Calculations on ScIn3Al2N6 (P3m1, trigonal) (+4.5% strain along [0001], no Poisson relaxation) with PET-OMAD-S (machine-learned potential) yield a strain energy Es of 22.09 meV per atom and a uniaxial normal stress (compression negative) of 11.32 GPa.
With DFT (PBE), we obtain for Ta2O5 (Pmmn, orthorhombic) (+3% strain along [001], no Poisson relaxation) a direction-averaged hole mass mh (harmonic mean) of 2.268 mₑ.
With DFT (PBE), we obtain for YAlN2 (P4/mmm) (at 3 GPa) a C33 of 359.4 GPa and a C44 of 146.5 GPa.
Calculations on WMn2Al (Fm-3m, cubic) with r2SCAN meta-GGA yield a computed bandgap of 0.00 eV.
With DFT (PBE), we obtain for Li8TiO6 (R-3, rhombohedral) a computed bandgap of 3.36 eV.
Calculations on orthorhombic PtGe ([010] axis strained uniaxially by +1%) with DFT (PBE) yield an a of 5.810 Å, a lattice parameter b of 3.781 Å, a unit cell dimension c of 6.162 Å, a density of 13.14 g/cm³, an average nearest-neighbour interatomic distance of 2.511 Å and a smallest first-neighbour distance of platinum of 2.511 Å. Experiment gives PtGe (Pnma) a = 5.75, b = 3.72, c = 6.11 Å (powder, X-ray diffraction, on the paper's own axes).
Calculations on Mg5S3Se2 (R3m, rhombohedral) with MACE-MPA-0 (machine-learned potential) yield a formation energy of -1.34 eV per atom.
With DFT (PBE), we obtain for Ti8BiO7 (Cmmm, orthorhombic) (under biaxial strain of +1.2% in the (001) plane) a computed bandgap of 0.00 eV.
Calculations on W5S6Se4 (Cm, monoclinic) with DFT-LDA (remark: doubtful) yield an electron effective mass m* of 0.57 mₑ.
With DFT-LDA, we obtain for Ti2Ta2Ir5Ni (P4mm) a near-Fermi-level density of states (DOS, window half-width ≈ 0.2 eV) of 0.898 states/eV per atom.
Calculations on Mo3W5N8 (C2/m) (+2.4% uniaxial strain along [001]) with MACE-MPA-0 (machine-learned potential) yield a strain energy Es of 15.08 meV per atom and a uniaxial normal stress (compression negative) of 20.08 GPa.
Calculations on PtCo7Si4 (Pmm2, orthorhombic) with DFT (PBEsol) yield a near-Fermi-level density of states (DOS, window half-width ≈ 0.4 eV) of 0.959 states/eV per atom, a spin polarization P close to the Fermi level of -7.54 % and a maximum spin magnetic moment on a single atom of 0.269 μB.
With PBE+D3(BJ), we obtain for AgInSn (F-43m) a near-Fermi-level density of states (DOS, window half-width ≈ 0.2 eV) of 0.312 states/eV per atom and a mean carrier speed at the Fermi energy of 9.680 10⁵ m/s.
With DFT (PBE), we obtain for HfZr3O8 (Pmm2, orthorhombic) (under biaxial strain of -0.8% in the (100) plane) a longest Hf bond length in the first coordination shell of 2.078 Å and a relative change in the (100) interplanar spacing of 0.639 %.
Calculations on Sr2SnTiO6 (Fm-3m, cubic) with r2SCAN meta-GGA yield a computed minimum direct energy gap of 3.606 eV.
With PET-OMat-S (machine-learned potential), we obtain for PtCu2Al3 (Fmm2, orthorhombic) a volume of 14.4 Å^3/atom.